Formula  Symmetry  System  observed  Functional  Remark  Result
Al4P3As  R3m  -  -  PBE  -  speed of sound (shear waves, polycrystal) 4.122 km s⁻¹; θD from elastic constants 490.5 K
gallium(III) antimonide  -  +2% biaxial (001) strain at constant perpendicular cell length  -  PBE  -  lowest zone-centre optic mode frequency (negative when imaginary) 199.7 cm⁻¹
W₂ZrN₃  P3̄m1  -  -  RPBE  -  computed bandgap 0.0 eV
Cu₂AgNi  R3̄m  -  -  PBEsol  -  E_form 0.1 eV per atom
A15 V3Sb  Pm-3n  -  -  SevenNet-l3i5 (machine-learned potential)  -  E_form -0.2 eV per atom
FeMnBi₂O₆  R3  (0001) biaxial strain, ε = +2%  -  PBEsol  -  (0001) out-of-plane strain -2.549 %
HfSi₂N₄  R3m  -  -  HSE06@PBE  -  computed bandgap 3.5 eV
manganous sulfide  Cmc2₁  uniaxial strain ∥ [100]: -0.75%  -  LDA  doubtful  effective mass of electrons 1.22 m0
ordered NiSi₀.₅Ge₀.₅  P4/mmm  -  -  PBE  doubtful  mean Fermi speed 5.538 10⁵ m/s
anduoite (ruthenium diarsenide)  -  (001) biaxial strain, ε = +2.4%  unstrained RuAs2 (Pnnm): optical gap = 0.8 eV (300 K, direct, approximate)  HSE06@PBE  -  computed bandgap 1.0 eV
Pb₃Ge₂Te₅  R3̄m  -  -  PBEsol  -  volume 30 Å3/atom
trigonal potassium germanium fluoride  -  at the lattice parameters of K₂IrF₆  -  PBEsol  -  computed bandgap 6.0 eV
zinc-blende AlAs  F-43m  +0.75% uniaxial strain along [111]  unstrained AlAs (cubic, F-43m): band gap = 2.16 eV (indirect)  HSE06@PBE  -  computed bandgap 2.1 eV
Zr₄H₅  P4̄2m  -  -  PBEsol  doubtful: it includes the strain energy of another functional's geometry  E_form -0.6 eV per atom
CrBaS₂  P4/nmm  -  -  r2SCAN  -  highest spin moment of any atom 3.630 Bohr magnetons
ordered Sn₀.₅Ge₀.₅  P3̄m1  -  -  r2SCAN  -  speed of sound (shear waves, polycrystal) 2.199 km s⁻¹; θD from elastic constants 237.2 K
PdNi2  Immm  -  -  EAM (force field)  -  K0 148 GPa
Bi₂MnSe₄  -  free-standing 2D crystal  -  PET-OMat-S (machine-learned potential)  without LO-TO splitting  highest Γ-point phonon frequency 183 cm⁻¹
GaF3  R-3c  -  -  PET-OMat-S (machine-learned potential)  -  largest normal-mode wavenumber at the simulation cell's Brillouin-zone center 620.7 cm⁻¹
ordered MnS₀.₅Te₀.₅  P2₁/m  under uniaxial strain of -2.4% in the [001] direction, other dimensions fixed  -  PBE  -  total magnetic moment per atom 0.0 Bohr magnetons per atom
PbLi₄Se₂I₂  P4/mmm  uniaxial strain ∥ [100]: +3.6%  -  PET-MAD-S 1.6 (machine-learned potential)  -  volume 28 Å3/atom
GeZr₂SiO₈  Imm2  -  -  r2SCANh  -  computed bandgap 3.5 eV
cadmium(II) selenide  F4̄3m  at the lattice parameters of CdS  unstrained CdSe (zinc blende, F-43m): band gap = 1.71 eV  GW (G₀W₀@PBEsol)  -  computed direct band gap 1.493 eV
cubic RbCdF3  Pm-3m  -  -  BLYP  -  volume 19 Å3/atom
luzonite AlGa3As4  P-43m  -  -  GFN1-xTB (tight binding)  -  volume 23 Å3/atom
Pd₂La  P6/mmm  (0001) biaxial strain, ε = -2%  -  PBEsol  -  (0001) out-of-plane strain 2.973 %
V₂CoCdO₇  Ima2  -  -  PBE+U  -  volume 12 Å3/atom
CdSn₃O₄  C2/m  -  -  LDA  -  hole effective mass (harmonic mean over directions) 1.236 m0
TaBiF₈  Cmmm  -  -  PBE+D3(BJ)  -  density 6.454 g/cm^3; mean nearest-neighbour (NN) spacing 2.016 angstrom; lattice parameter along the a axis 5.216 angstrom; cell length b 7.242 angstrom; c-axis lattice parameter 7.382 angstrom; average Bi-site bond length (2 nearest neighbors) 2.231 angstrom
phosphorus(V) sulfide  Fdd2  -  -  SevenNet-l3i5+D3(BJ) (machine-learned potential)  -  volume 24 Å3/atom
MgZn3S3Te  P3m1  -1.5% uniaxial strain along [11-20]  -  PBEsol  -  volume 22 Å3/atom
corundum-type diindium trisulfide  -  (101̄0) biaxial strain, ε = +2%  unstrained In2S3 (beta, tetragonal, I41/amd): band gap = 2.0 eV (single crystal, optical absorption)  optB86b-vdW  -  computed bandgap 0.0 eV